Computed values

Compound & Space group & Case & Functional & Remark & Result & lab value \\
\hline
CuAlSe2 & Pna21 & - & r²SCAN & - & volume per atom 21.6 Å³ per atom & CuAlSe2 (I-42d): volume = 21.54 Å³/atom (diffraction) \\
Ca$_2$Au$_2$Ge & C2/c, no. 15 & - & r²SCAN & - & volume per atom 22.4 Å³ per atom & - \\
SrNb$_2$O$_6$ & Pmm2, no. 25 & - & r²SCAN & - & net spin moment 0.00 μ_B/atom & - \\
MnCO3 & R3 & - & r²SCAN+U & - & enthalpy of formation -1.83 eV per atom & MnCO3 (R-3c): formation enthalpy = -894.1 kJ/mol (298 K) \\
KAgF$_6$ & R$\bar{3}$, no. 148 & - & the RPA on formation and cohesion (on PBEsol's orbitals) & - & RPA-calculated E$_{form}$ -1.28 eV per atom; RPA atomization energy per atom 2.16 eV per atom & - \\
K3Ag3As2 & R-3m & - & GGA-PBE & - & calculated band gap 1.24 eV & - \\
rutile TiO2 & P42/mnm & no spin & GGA-PBE & - & calculated minimum direct band gap 1.86 eV & TiO2 (rutile, P42/mnm): smallest direct gap = 3.2 eV \\
TmAu$_3$ & P6$_3$/mmc, no. 194 & - & GGA-PBE & 4f moments left out & net spin moment 0.00 μ_B/atom & - \\